Simulation summary

Calculations on Pb2LaTaO6 [R-3] with PBEsol yield a mean atomic volume of 15.3 A^3/atom.

With PBEsol, we obtain for Cd2PtAg [P4/mmm] (on the lattice of Mg2PtAg) a resistivity–mean free path product in the basal plane of 8.879 10⁻¹⁶ Ω m² and a ρλ along the c-axis of 11.91 10⁻¹⁶ Ω m².

Calculations on Ir2TaZr5 [#115] (cell parameters taken from Ti5TaIr2) with r2SCAN yield a basal-plane resistivity due to electron-phonon scattering at 300 K of 37.96 μΩ cm, a phonon contribution to the c-axis resistivity at 300 K of 36.00 μΩ cm, an electron-phonon coupling constant λ of 0.681 and an average distance an electron travels between collisions at 300 K of 2.806 nm.

With PBEsol, we obtain for Al2In2PSb3 [#160] a lowest zone-center optical phonon frequency (negative if imaginary) of 27.81 cm-1.

With r2SCAN, we obtain for AlN [#136] a heat of formation of -1.60 eV atom⁻¹. Experimentally, AlN (P63mc) has a formation enthalpy of -76.5 kcal/mol, or -1.66 eV/atom (298 K).

Calculations on ZrIn2Ga [I4/mmm] (at 1.5 GPa) with TPSS yield a D(E) averaged from about 0.2 eV below to about 0.2 eV above EF of 0.299 states/eV per atom and a Fermi-surface average of vF of 7.262 10⁵ m/s.

With TASK, we obtain for Hg3S7Zn4 [#119] a direction-averaged hole mass mh (harmonic mean) of 0.376 m₀.

With LDA, we obtain for MgZn3S4 [P-43m] (-4.5% biaxial strain in the (001) plane) a calculated lowest direct band-gap energy E_dir of 2.331 eV. Experiment gives Zn0.75Mg0.25S (alloy, P63mc) a band gap of 3.95 eV (film, 300 K, optical transmission).

Calculations on Mo2O3 [#167] with HSEsol+SOC yield a calculated band gap of 0.00 eV.

With PBEsol, we obtain for HfV3 [#225] a heat of formation of 0.18 eV atom⁻¹.

Calculations on MgNa2Se4Si [#121] with PBEsol yield an elastic constant C13 of 14.78 GPa, an elastic constant C33 of 90.38 GPa, an elastic constant C44 of 10.55 GPa, a ν_VRH of 0.310, a longitudinal sound velocity vl (polycrystalline) of 3.559 km s⁻¹ and a polycrystalline transverse sound velocity of 1.868 km s⁻¹.

Calculations on ZrTi3Fe2Al6 [R3m] with PBEsol yield a total magnetic moment per atom of 0.22 Bohr magnetons per atom.